DFT results

Crystal  Symmetry  System  Theory  Remark  Result  experimental value
ordered AlAs₀.₄P₀.₆  No. 160  -  DFT-r2SCAN  -  lattice parameter a 3.930 Å; cell length c 48.13 Å; ρ 2.923 g/cm^3; average nearest-neighbor distance 2.392 Å  -
CaCuNiP2  I-4m2  -  DFT-r2SCAN  -  lattice parameter a 3.927 Å; cell length c 9.484 Å; ρ 5.092 g/cm^3; average nearest-neighbor distance 2.440 Å  -
Na2AuAs  Cmcm  -  DFT-r2SCAN  -  lattice parameter a 8.791 Å; cell parameter along the b axis 7.082 Å; cell length c 5.772 Å; ρ 5.876 g/cm^3; average nearest-neighbor distance 2.744 Å  a = 8.871 Å (on the paper's own axes)
zincblende ZnS  No. 216  +1% biaxial strain in the (111) plane  DFT-r2SCAN  -  lattice parameter a 5.411 Å; ρ 4.086 g/cm^3; average nearest-neighbor distance 2.336 Å; shortest bond length from S to its first coordination sphere 2.336 Å; maximum first-shell bond length around sulfur 2.345 Å; out-of-plane strain ε⊥ for the (111) orientation -0.658 %  unstrained ZnS (cubic, F-43m): density = 4.079 g/cm³ (single crystal, 302 K); unstrained ZnS (β, F-43m): a = 5.42 Å
rhombohedral LaAlO3  R-3c  -4.5% biaxial strain in the (0001) plane  DFT-r2SCAN  -  lattice parameter a 5.127 Å; cell length c 13.40 Å; ρ 6.987 g/cm^3; average nearest-neighbor distance 1.996 Å; shortest bond length from O to its first coordination sphere 1.854 Å; maximum first-shell bond length around oxygen 1.854 Å  unstrained LaAlO3 (perovskite, R-3c): density = 6.532 g/cm³ (from unit-cell volume); unstrained LaAlO3 (pseudo-cubic perovskite, R-3c): a = 3.79 Å (single crystal, pseudo-cubic lattice parameter)
ordered FrCl₀.₂₅Br₀.₇₅  No. 221  -  DFT-r2SCAN  -  lattice parameter a 7.402 Å; ρ 4.779 g/cm^3; average nearest-neighbor distance 3.701 Å  -
TiMoSi2  Pmm2  -  DFT-PBEsol  -  lattice parameter a 3.070 Å; cell parameter along the b axis 3.997 Å; cell length c 4.656 Å; ρ 5.814 g/cm^3; average nearest-neighbor distance 2.600 Å  -
SrCa₂Ga  No. 123  -  DFT-r2SCAN  -  lattice parameter a 3.784 Å; cell length c 10.04 Å; ρ 2.743 g/cm^3; average nearest-neighbor distance 3.341 Å  -
HfZr2Co3Zn3In3  Imm2  -  DFT-r2SCAN  -  lattice parameter a 4.496 Å; cell parameter along the b axis 13.48 Å; cell length c 6.352 Å; ρ 9.302 g/cm^3; average nearest-neighbor distance 2.736 Å; shortest bond length from Hf to its first coordination sphere 2.722 Å  -
ScBr2Cl  P1  -  r2SCAN+D3(BJ)  -  lattice parameter a 6.521 Å; cell parameter along the b axis 6.582 Å; cell length c 7.261 Å; ρ 3.448 g/cm^3; average nearest-neighbor distance 2.568 Å  -
NiWO₄  No. 13  +2% biaxial strain in the (001) plane  DFT-HSE06  not the ground state  lattice parameter a 4.707 Å; cell parameter along the b axis 5.785 Å; cell length c 4.834 Å; ρ 7.733 g/cm^3; average nearest-neighbor distance 1.868 Å; shortest bond length from W to its first coordination sphere 1.793 Å  NiWO4 (P2/c): a = 4.599, b = 5.661, c = 4.907 Å (powder, on the paper's own axes)
MnAl₅  No. 189  +1.5% biaxial strain in the (0001) plane  DFT-r2SCAN  -  lattice parameter a 4.727 Å; cell length c 4.452 Å; ρ 3.659 g/cm^3; average nearest-neighbor distance 2.640 Å; shortest bond length from Mn to its first coordination sphere 2.675 Å; maximum first-shell bond length around manganese 2.729 Å  -
CsIF₆  No. 148  -  DFT-r2SCAN  -  lattice parameter a 7.996 Å; cell length c 8.205 Å; ρ 4.099 g/cm^3; average nearest-neighbor distance 2.139 Å  -
delafossite PdCoO2  R-3m  +1.2% biaxial strain in the (0001) plane  DFT-r2SCAN  -  lattice parameter a 2.859 Å; cell length c 17.66 Å; ρ 7.863 g/cm^3; average nearest-neighbor distance 1.926 Å; shortest bond length from O to its first coordination sphere 1.902 Å; maximum first-shell bond length around oxygen 1.997 Å  unstrained PdCoO2 (3R delafossite, R-3m): a = 2.83, c = 17.73 Å (300 K)
Sc2PbSnO6  R3  -  DFT-HSE06  -  lattice parameter a 5.531 Å; cell length c 14.73 Å; ρ 6.533 g/cm^3; average nearest-neighbor distance 2.093 Å; shortest bond length from Sn to its first coordination sphere 2.067 Å; maximum first-shell bond length around tin 2.113 Å  -
SnSe  Fmm2  at 4 GPa  rVV10  -  lattice parameter a 5.942 Å; cell parameter along the b axis 12.27 Å; cell length c 5.942 Å; ρ 6.064 g/cm^3; average nearest-neighbor distance 2.774 Å; shortest bond length from Se to its first coordination sphere 2.774 Å  SnSe (orthorhombic, Pnma) at ambient pressure: density = 6.179 g/cm³ (300 K)